Calculated properties

## monoclinic Zn3S2Se (Cc), -0.8% uniaxial strain along [100]
LDA results
calculated minimum direct band gap: 1.822 eV

## rhombohedral Y6MoO12 (R-3)
GGA-PBE results
crystal density: 5.250 g/cc
average distance from each atom to its closest neighbor: 2.103 Å
cell parameter a: 9.798 Å
lattice constant c: 9.373 Å
avg. NN distance at the Mo site (6 neighbors): 1.947 Å

## monoclinic SnGeSiN4 (Pm), +1.8% shear strain between [010] and [001]
GGA-PBE results
strain energy: 0.627 meV atom⁻¹
τ: 0.839 GPa

## orthorhombic TaNbN2 (Imm2)
r²SCAN results
crystal density: 11.56 g/cc
average distance from each atom to its closest neighbor: 2.227 Å
cell parameter a: 2.946 Å
b-axis lattice constant: 5.766 Å
lattice constant c: 5.103 Å
avg. NN distance at the Nb site (6 neighbors): 2.231 Å

## Hg2SeS (P-4m2), -1.2% biaxial strain in the (100) plane
rSCAN results
atomic volume: 27.6 Å^3/atom

## Zn2GeSiN4 (P21), +1.5% biaxial strain in the (001) plane
GGA-PBEsol results
strain energy: 5.660 meV atom⁻¹
average of the two in-plane principal stresses (tension taken as positive): 5.652 GPa

## tetragonal TiIn (P4/mmm)
MS2 results
remark: without LO-TO splitting
ω_max(Γ): 257 1/cm

## orthorhombic SrSm3Ni2O8 (Amm2)
PBE+U results
atomic volume: 12.7 Å^3/atom

## HfSnSeS3, sheet, -1.6% uniaxial strain in its plane, at right angles to a shortest lattice vector
GGA-PBE results
strain energy: 1.986 meV atom⁻¹
σ2D (uniaxial, tensile positive): -0.922 N/m

## orthorhombic Al2SiO5 (Cmcm)
r²SCAN results
remark: doubtful: it includes the strain energy of another functional's geometry
total energy with respect to the P-1 structure: 109.5 meV atom⁻¹

## CaCrMoO6 (P312)
MACE-MPA-0 (machine-learned potential) results
remark: without LO-TO splitting
ω_max(Γ): 680 1/cm

## cubic perovskite barium metatitanate, +1.5% biaxial strain in the (110) plane
GW (G0W0 from LDA) results
calculated band gap: 2.97 eV
experiment: unstrained BaTiO3 (Pm-3m): band gap = 3.41 eV (thermal gap from high-temperature equilibrium conductivity (above 600 C), conductivity minimum vs PO2)

## anatase-type tin(IV) oxide
SevenNet-0+D3(BJ) (machine-learned potential) results
atomic volume: 14.0 Å^3/atom
experiment: SnO2 (P42/mnm): volume = 11.91 Å³/atom (diffraction)

## tetragonal ZrSeN2S (I-4m2)
GGA-PBEsol results
atomic volume: 15.6 Å^3/atom

## YScV2Si4S4 (I4mm), +2.4% biaxial strain in the (001) plane, other dimensions held
PET-MAD-S 1.6 (machine-learned potential) results
strain energy: 15.95 meV atom⁻¹
average of the two in-plane principal stresses (tension taken as positive): 6.253 GPa

## Cu2SeSO8 (Amm2), -3% biaxial strain in the (001) plane, other dimensions held
GGA-PBEsol results
maximum atom-resolved spin moment: 0.648 μB
strain energy: 14.13 meV atom⁻¹
average of the two in-plane principal stresses (tension taken as positive): -6.497 GPa

## orthorhombic Rb3K3Ag2O2 (Pmmm)
GGA-PBE results
ΔE vs. P-4m2 order: -1.924 meV atom⁻¹

## HfWO4 (P21)
r²SCAN results
formation energy per atom: -2.79 eV/atom

## rhombohedral Bi2RuFeO6 (R3), +1.6% uniaxial strain along [0001]
r²SCAN results
net spin moment: 0.48 Bohr magnetons per atom

## trigonal MgCd2Te3 (P3m1), +2.4% uniaxial strain along [11-20]
WC results
CBM effective mass: 0.09 m₀

## orthorhombic Fe2Ge3Si (Fmm2), +4.5% shear strain between [001] and [010]
GGA-PBEsol results
electronic DOS in a window of about ±0.4 eV centered on the Fermi energy: 0.466 states/eV per atom
maximum atom-resolved spin moment: 1.183 μB
strain energy: 11.09 meV atom⁻¹
τ: 5.848 GPa

## monoclinic LaTa3O9 (C2/m), -1.6% uniaxial strain along [001]
GGA-PBEsol results
atomic volume: 14.0 Å^3/atom
experiment: unstrained LaTa3O9 (Pnma): volume = 12.11 Å³/atom (diffraction)

## NbSSe, sheet, +4.5% uniaxial strain in its plane, at right angles to a shortest lattice vector, other dimensions held
GGA-PBE results
electronic DOS in a window of about ±0.2 eV centered on the Fermi energy: 0.945 states/eV per atom
strain energy: 20.06 meV atom⁻¹
σ2D (uniaxial, tensile positive): 3.953 N/m

## orthorhombic Hf2ZrO6 (Immm)
SevenNet-0 (machine-learned potential) results
atomic volume: 11.0 Å^3/atom

## trigonal MgZnSe2 (P3m1), P3m1 order with 12% unlike pairs
MACE-MPA-0+D3(BJ) (machine-learned potential) results
energy measured from that of the P3m1 ordering with an unlike-pair fraction of 25%: -3.150 meV atom⁻¹

## hexagonal TaNbC2 (P-6)
SevenNet-0 (machine-learned potential) results
shear modulus (VRH average): 80.50 GPa
E_Hill: 221.5 GPa
stiffness matrix element C11: 375.1 GPa
stiffness matrix element C12: 261.1 GPa
stiffness matrix element C13: 230.1 GPa
stiffness matrix element C33: 486.6 GPa

## 4H-SiC (P63mc), started as P63mc (form 2)
GGA-PBEsol results
atomic volume: 10.3 Å^3/atom
experiment: SiC (R3m): volume = 10.36 Å³/atom (diffraction)

## monoclinic silicon(IV) oxide (C2/c), -2.25% biaxial strain in the (001) plane
GGA-PBE results
remark: doubtful
reciprocal of the direction-averaged inverse hole effective mass: 2.712 m₀

## Sc2InN3 (Immm), at 2 GPa
GGA-PBE results
min. optical phonon freq. at Γ (imag. as negative): 133.0 1/cm
average high-frequency dielectric constant: 9.506
directionally averaged long-wavelength refractive index: 3.083

## tetragonal In2Ga5N7 (I-4m2)
LDA results
remark: doubtful: it includes the strain energy of another functional's geometry
formation energy per atom: -0.73 eV/atom

## trigonal Ga3N2As (P3m1), on the lattice of Ga3N2P
GGA-PBE results
electronic DOS in a window of about ±0.4 eV centered on the Fermi energy: 0.102 states/eV per atom

## cubic aluminium nitride (F-43m)
MACE-MPA-0 (machine-learned potential) results
remark: without LO-TO splitting
ω_max(Γ): 617 1/cm
experiment: AlN (F-43m): highest zone-centre phonon = 646 cm⁻¹ (film, infrared spectroscopic ellipsometry)